DFT results

ZrCuSiAs-type MnLaAsO; hybrid DFT (HSE06); calculated least direct gap: 1.77 eV [experimental value: band gap 1.07 eV (tetragonal, ceramic, DC resistivity)]
SnGa2LiSb [R3m]; r²SCAN+rVV10; formation energy: -0.22 eV per atom
Ni4Si3P [Pm]; DFT (r2SCAN); calculated band gap: 0.00 eV
LiB2C2 [P-3m1]; DFT (r2SCAN); calculated band gap: 0.00 eV
ilmenite-type LiAsO3 [R-3]; hybrid DFT (HSE06); volume: 9.5 Å³ per atom [experimental value: volume 9.48 Å³/atom (diffraction)]
Ta2Zr2HfO11 [C2]; DFT (r2SCAN); energy above competing phases: 29 meV/atom
LaCuO3 [R-3c]; DFT (r2SCAN); volume: 11.5 Å³ per atom [experimental value: volume 11.54 Å³/atom (diffraction)]
Y2CF2 [R-3m]; DFT (r2SCAN); density: 5.05 g/cm³; cohesive energy: 6.18 eV/atom
InGa4N5 [P21]; hybrid DFT (HSE06); calculated least direct gap: 2.55 eV; density: 6.37 g/cm³; energy above competing phases: 30 meV/atom [experimental value: In0.20Ga0.80N (alloy, P63mc): band gap 2.4 eV (film, 298 K, n-type, corrected for Fermi energy using interpolated electron mass, resonant Raman scattering)]
ZrW3O8 [P3m1]; r²SCAN+U; formation energy: -2.37 eV per atom
ordered Cs0.75K0.25SiAsTe [P-43m]; DFT (r2SCAN); density: 2.89 g/cm³; cohesive energy: 3.14 eV/atom
W2O5 [Pba2]; r²SCAN+U; calculated least direct gap: 1.33 eV